Computed values

| Crystal | Space group | System | lab value | Theory | Remark | Result |
|---|---|---|---|---|---|---|
| Au2AgSn | P-6m2 | +1.6% biaxial strain in the (0001) plane | - | SevenNet-l3i5 (machine-learned potential) | - | energy difference ΔE with respect to the unstrained lattice 3.141 meV atom⁻¹; ⟨σ∥⟩ (tension positive) 1.393 GPa |
| MoTi₂CN₂ | P3m1, trigonal | - | - | PBEsol | - | enthalpy of formation -1.21 eV per atom |
| AuCsBr₂Cl | Cm, monoclinic | +3.38% [100]/[010] shear strain | - | PW91 | - | computed energy gap 0.21 eV |
| Ni₆PtMn | P4/mmm, tetragonal | pressurized to 5 GPa | - | PBE | - | lattice parameter along the a axis 3.582 Å; lattice parameter c 7.177 Å; density 10.86 g cm⁻³; mean nearest-neighbour distance 2.507 Å; shortest Mn–neighbor distance in the first coordination shell 2.498 Å; longest Mn bond length in the first coordination shell 2.533 Å |
| MgZn3Te4 | Amm2 | +0.75% biaxial strain in the (001) plane | - | PET-OMat-S (machine-learned potential) | - | energy difference ΔE with respect to the unstrained lattice 0.518 meV atom⁻¹; ⟨σ∥⟩ (tension positive) 0.359 GPa |
| Mg2AuCu3 | R-3m | +1.5% biaxial strain in the (0001) plane | - | LDA | - | DOS near EF (about ±0.2 eV) 0.420 states/eV per atom |
| Mg₃SSeTe | P3m1, trigonal | - | - | HSE06 | - | computed energy gap 2.32 eV |
| cubic perovskite lead titanate | - | - | PbTiO3 (P4mm): volume = 12.62 Å³/atom (298 K, diffraction) | r2SCAN | - | cell volume per atom 12.1 Å³ per atom |
| GeSc₂Te₄ | - | two-dimensional (2D) nanosheet, isotropic in-plane strain of -2.4% | - | rev-vdW-DF2 | - | energy difference ΔE with respect to the unstrained lattice 10.08 meV atom⁻¹; mean normal membrane stress (tension positive) -3.102 N/m |
| Sn₂Ba₂Se₃Te₃ | P-6m2, hexagonal | - | - | MACE-MPA-0 (machine-learned potential) | - | enthalpy of formation -0.83 eV per atom |
| 1T-tin diselenide | - | - | volume = 25.64 Å³/atom (diffraction) | PBE+D3(BJ) | - | cell volume per atom 25.6 Å³ per atom |
| MgCdSSe | R3m | - | - | PET-OMAD-S (machine-learned potential) | - | enthalpy of formation -0.92 eV per atom |
| cubic SrVO3 | Pm-3m | spins alternating (001) planes | - | PBE | doubtful | highest spin magnetic moment among all atomic sites 0.212 μB; relative energy vs. FM start -5.32 meV per V atom |
| AlGa₂PAs₂ | P3m1, trigonal | (11-20)-plane biaxial strain: -1.5% | - | LDA | - | effective mass of electrons 0.36 mₑ |
| Al₄NPSb₂ | R3m, rhombohedral | - | - | PBEsol | - | enthalpy of formation -0.13 eV per atom |
| CuCoFe₂ | P2/m, monoclinic | (001)-plane biaxial strain: +1.2% | - | LAK | - | net spin moment 1.90 μ_B/atom |
| Pd₂BaSb₂ | P4/mmm, tetragonal | - | - | PBEsol | without LO-TO splitting | highest-frequency Γ mode without LO–TO splitting 189 cm-1 |
| ReWS₂Te₂ | Pmn2₁, orthorhombic | - | - | LAK | doubtful: it includes the strain energy of another functional's geometry | enthalpy of formation -0.26 eV per atom |
| In₂CuAu | P-3m1, trigonal | - | - | PBE | without LO-TO splitting | highest-frequency Γ mode without LO–TO splitting 190 cm-1 |
| ordered CdS₀.₅Se₀.₅ | P3m1, trigonal | - | - | PBEsol | - | density 5.252 g cm⁻³; mean nearest-neighbour distance 2.557 Å; lattice parameter along the a axis 4.219 Å; lattice parameter c 6.890 Å; avg. NN distance at the Cd site (4 neighbors) 2.585 Å |
| Nb₂SrBaO₆ | P4/mmm, tetragonal | - | - | PBE | - | enthalpy of formation -2.85 eV per atom |
| CdNa | Pmmn, orthorhombic | uniaxial [100] strain of +2.4% | - | WC | - | cell volume per atom 24.2 Å³ per atom |
| MgSiN2 | P3m1 | on the lattice of MgGeN2 | MgSiN2 (Pna21): smallest direct gap = 6.35 eV (film, optical transmittance) | B3LYP | - | computed minimum direct band gap 2.643 eV |
| β-silicon carbide | - | pressurized to 2.5 GPa | SiC (3C, F-43m) at ambient pressure: static permittivity = 9.7 (298 K) | PW91 | - | εs 10.2 |